First-principles data

[PET-OMat-S (machine-learned potential)] Nb4Mo2Si3Ge (Cm): E_form = -0.48 eV per atom
[mBEEF] PtMo2Se2Te4 (P-6m2): calculated energy gap = 0.00 eV
[GGA-PBEsol] In2VF6 (C2/m): optical reflectivity at a wavelength of 589 nm = 12.45 %, refractive index at 589 nm = 2.057, imaginary part of the refractive index at 589 nm = 0.228, refractive index at 193 nm = 1.438, imaginary part of the refractive index at 193 nm = 0.984
[GGA-PBEsol] YScTl2Se4 (P-1), P-1 ordered phase: E_form = -1.30 eV per atom
[BEEF-vdW] hcp Hf (P63/mmc): near-Fermi-level density of states (DOS, window half-width ≈ 0.2 eV) = 0.791 states/eV per atom, Fermi-surface average of vF = 4.012 10⁵ m/s, energy relative to the R-3m phase = -33.33 meV/atom
[HSE06+D3] C6H16O4P2 (P-1), at 2 GPa: cell parameter a = 4.695 Å, b-axis lattice constant = 6.172 Å, c-axis length = 8.342 Å, density = 1.603 g cm⁻³, avg. NN distance rNN = 1.116 Å, shortest center-to-vertex distance in the C coordination polyhedron = 1.091 Å; vs experiment: C6H16O4P2 (P-1): a = 5.109, b = 6.242, c = 8.88 Å (single crystal, 294.2 K, single-crystal X-ray diffraction, on the paper's own axes)
[B3LYP] SnPbCd2Br4I4 (P-1), (100)-plane biaxial strain: +0.75%: calculated energy gap = 3.25 eV
[optPBE-vdW] Y2RuZnC (P4/mmm), (100)-plane biaxial strain: -1%: near-Fermi-level density of states (DOS, window half-width ≈ 0.2 eV) = 0.327 states/eV per atom, strain energy Es = 4.008 meV/atom, mean in-plane normal stress in the tension-positive convention = -3.364 GPa